Calculated properties

In the lab, B6P (R-3m) shows a band gap of 3.35 eV. B<sub>6</sub>P [R-3m] was studied in r2SCAN, where its non-SOC r2SCAN band gap equals 2.67 eV. La3Cu3Sb4 [I-43d] was studied in r2SCAN, where its non-SOC r2SCAN band gap equals 0.42 eV. NbF5 [Pnma] was studied in r2SCAN, where its non-SOC r2SCAN band gap equals 5.65 eV. Within r2SCAN, RbNa2SbS4 [I-42m] is found to have a non-SOC r2SCAN band gap of 2.75 eV.